Simulation summary

We ran GGA-PBEsol on KAsSe2 (Cc) and found that its lattice parameter a is 7.738 Å, its unit cell dimension b is 10.578 Å, its unit-cell parameter c is 12.576 Å and its unit cell parameter beta is 107.64 °.

When wolframite-type MgWO4 (P2/c) is calculated with HSE06+D3 (remark: of the electrons alone, at long wavelengths), the refraction index is 1.98 and the optical birefringence is 0.182. In the lab, it shows a refractive index of 2.167 (at 1064 nm, greatest principal value, prisms).

We ran BEEF-vdW, with its ensemble's spread on B2 AgSc and found that its heat of formation is -0.24 eV/atom. In the lab, it shows a formation enthalpy of -52.5 kJ/mol.

We ran revPBE+D3 on NiCeC2 (#38) (remark: in its own antiferromagnetic order) and found that its total magnetic moment per atom is 0.00 Bohr magnetons per atom.